DFT results

formula & space group & case & functional & remark & result & expt. \\
\hline
BeRu$_{2}$Ta & Fm-3m, no. 225 & - & Eliashberg theory (on r2SCAN's linear response, with PBEsol's spin-orbit correction) & - & product of λ and the phonons' mean square energy 301 meV²; logarithmic mean energy of the phonons that couple in r2SCAN, with any correction for spin-orbit coupling 19.0 meV & - \\
W$_{3}$Pr$_{2}$O$_{12}$ & C2/c, no. 15 & - & HSE06 & 4f levels left out & computed least direct gap 5.40 eV & - \\
PbLi$_{2}$SiS$_{4}$ & I-42m, no. 121 & - & strained cells' stresses (r2SCAN) & - & longitudinal modulus, as AMSET was given it 75 GPa & - \\
gallium(III) antimonide & - & - & r2SCAN+rVV10 & - & lattice thermal conductivity along a at 300 K by the Boltzmann equation in r2SCAN 37.93 W/(m K); lattice thermal conductivity along b at 300 K by the Boltzmann equation in r2SCAN 37.93 W/(m K); lattice thermal conductivity along c at 300 K by the Boltzmann equation in r2SCAN 37.93 W/(m K); free path beyond which half of the heat is carried at 300 K by the Boltzmann equation in r2SCAN 482.8 nm; mean lattice thermal conductivity with one isotope of each element at 300 K by the Boltzmann equation in r2SCAN 38.90 W/(m K); share of the heat-carrying phonons' scattering that is by four-phonon collisions at 300 K by the Boltzmann equation in r2SCAN 22.0 % & thermal conductivity = 40 W/(m K) (300 K), thermal conductivity = 0.35 W/(cm K), or 35 W/(m K) (zincblende, 300 K) \\
cubic perovskite UKO$_{3}$ & - & temperature: 300 & HSE06 & - & share of the heat-carrying phonons' scattering that is by four-phonon collisions at 300 K by the Boltzmann equation in HSE06 17.9 %; free path beyond which half of the heat is carried at 300 K by the Boltzmann equation in HSE06 9.6 nm & - \\
thallium tantalum selenide & I-43m, no. 217 & - & HSEsol & - & computed least direct gap 2.70 eV; computed band gap with spin-orbit coupling 2.27 eV; density 7.66 g/cm³; energy above competing phases -26 meV/atom & - \\
ScPd & Fm-3m & - & r2SCAN, from the Fermi surface & - & mean plasma frequency 5.46 eV & - \\
Fe$_{2}$HoB$_{2}$(116) surface & I4/mmm, no. 139 & - & r2SCAN & - & surface energy 2.29 J/m2 & - \\